DFT results

formula	space group	method	calculated band-gap energy [eV]	lab value
KH₃Cl₄	R3̄c	DFT-HSE06	7.07	-
Hf2Ru3Ga2	C2/m	DFT-r2SCAN	0.00	-
Na₂PuSbS₄	P2/m	DFT-HSE06	1.78	-
NH₄CaBr₃	Pnma	DFT-HSE06	5.53	-
NbNi2	I4/mmm	DFT-r2SCAN	0.00	-
MnNpBr₅	C2/c	DFT-HSE06	3.48	-
LaNiPdSi₂	I4̄m2	DFT-r2SCAN	0.00	-
CuSbOS	Pbcm	DFT-HSE06	1.56	-
YWN3	Cmcm	DFT-HSE06	2.11	-
CaNiSn	P4/nmm	DFT-HSE06	0.00	-
ZrAuZn₂	F4̄3m	DFT-r2SCAN	0.00	-
orthorhombic Bi₅O₇I	-	DFT-HSE06	3.70	band gap 2.59 eV (orthorhombic, powder, UV-Vis diffuse reflectance)